Computed values

With SCAN, we obtain for ordered Mg2Sn0.5Si0.5O4 [F-43m] a ΔEf of -2.8 eV/atom.
With r2SCAN meta-GGA, we obtain for Y2Sc2InGa2N7 [Imm2] (+2% (010) biaxial strain) a me* of 0.41 m_e.
With DFT (PBEsol), we obtain for ordered Al0.25In0.75P [P-43m] a ΔEf of -0.3 eV/atom.
With WC, we obtain for Cs2Se [Pnma] (relaxed from Pnma) (remark: doubtful: it includes the strain energy of another functional's geometry) an energy relative to the Fdd2 phase of -63.20 meV per atom.
With DFT (PBE), we obtain for BaAl2TiO6 [R32] (at 4.5 GPa) (remark: doubtful) a hole effective mass (harmonic mean over directions) of 0.975 m_e.
With WC, we obtain for infinite-layer CaCuO2 a density of states N(E) averaged over approximately EF ± 0.2 eV of 0.180 states/eV per atom, a mean carrier speed at the Fermi energy of 6.558 10⁵ m/s, a G_VRH of 75.21 GPa, a polycrystalline Young's modulus (Hill) of 190.6 GPa, an elastic tensor component C11 of 331.0 GPa and an elastic tensor component C12 of 160.8 GPa.
With vdW-DF, we obtain for MoReS4 [P-6m2] (lattice parameters set to MoReSe4 values) a calculated energy gap of 0.0 eV.
With DFT (PBE), we obtain for CeMg [Pm-3m] (+0.8% uniaxial deformation along [001]) a mean carrier speed at the Fermi energy of 0.958 10⁵ m/s, an energy relative to the unstrained structure of 0.212 meV per atom and a uniaxial stress (+ tensile, − compressive) of 0.182 GPa.
Calculations on BaHfP2 [R-3m] (at p = 1.5 GPa) with DFT (PBEsol) yield an atomic volume of 23 Å³ per atom.
In the lab, Li3SbO4 (P2/c) shows a volume of 9.49 Å³/atom (293 K, diffraction). With DFT (PBEsol), we obtain for Li3SbO4 [I4/mmm] an atomic volume of 9 Å³ per atom.
Calculations on FeAg [R-3m] (+0.8% (10-10) biaxial strain) with DFT (PBE) yield a unit-cell parameter c of 13.99 Å, a D_calc of 8.906 g/cm³, an average nearest-neighbor distance of 2.739 Å, a shortest Fe nearest-neighbour distance of 2.739 Å, a largest Fe–ligand distance in the first coordination shell of 2.823 Å and a perpendicular strain ε⊥ along the (10-10) normal of -0.713 %.
In the lab, SiC (3C, F-43m) shows a formation enthalpy of -66.9 kJ/mol, or -0.347 eV/atom (300 K). Calculations on SiC [Pmm2] with DFT (PBE) yield a ΔEf of 0.5 eV/atom.
Calculations on Ga4SeS3 [Pm] with DFT (PBEsol) yield a calculated lowest direct band-gap energy E_dir of 1.944 eV.
With PET-MAD-S 1.6 (machine-learned potential), we obtain for MgCu2-type BaPd2 (+1.6% (001) biaxial strain) an atomic volume of 22 Å³ per atom.
With PET-OMat-S (machine-learned potential), we obtain for TiAl [P-6m2] (+1.6% (11-20) biaxial strain) a lowest Γ-point phonon frequency excluding acoustic modes (imaginary reported as negative) of 152.5 cm⁻¹.
Calculations on LuFe4Al8 [I4/mmm] (at p = 4 GPa) with TPSS yield a net magnetization of 0.4 μ_B/atom.
Experiment gives unstrained Sc3AlN (cubic, Pm-3m) a Young's modulus of 249 GPa. With r2SCAN meta-GGA, we obtain for perovskite Sc3AlN (lattice parameters set to Sc3InN values) a density of states N(E) averaged over approximately EF ± 0.2 eV of 0.478 states/eV per atom, a G_VRH of 84.80 GPa, a polycrystalline Young's modulus (Hill) of 198.4 GPa, an elastic tensor component C11 of 209.3 GPa, an elastic tensor component C12 of 45.60 GPa and an elastic tensor component C44 of 86.81 GPa.
With GFN1-xTB (tight binding), we obtain for IrPtNi6Si8 [Pm] (+1.2% (001) biaxial strain) (remark: doubtful: it relaxed to a cell whose proportions differ from the given one's by over 8%) an atomic volume of 15 Å³ per atom.
Calculations on ScYAl2O6 [P-3m1] with r2SCAN meta-GGA yield a calculated energy gap of 4.7 eV.
With PBE+D3(BJ), we obtain for ordered W0.25Mo0.75S1.5Se0.5 [P3m1] (+1.5% (0001) biaxial strain) an atomic volume of 18 Å³ per atom.
With PET-OMat-S (machine-learned potential), we obtain for TiTaMo4 [Amm2] a lowest Γ-point phonon frequency excluding acoustic modes (imaginary reported as negative) of 123.7 cm⁻¹.
With DFT (PBEsol), we obtain for RuRhPtNi [Pmmm] a density of states N(E) averaged over approximately EF ± 0.2 eV of 1.657 states/eV per atom, a mean carrier speed at the Fermi energy of 2.906 10⁵ m/s, a degree of spin polarisation around EF of -7.96 % and a largest single-site spin moment (m_max) of 0.336 μB.
Calculations on a nanosheet of InSe (-0.5% in-plane biaxial strain) with HSE06 hybrid DFT yield an ionization potential of 6.5 eV.
Calculations on K2NiAs2 [Cmcm] with DFT-LDA yield a largest K–ligand distance in the first coordination shell of 3.916 Å.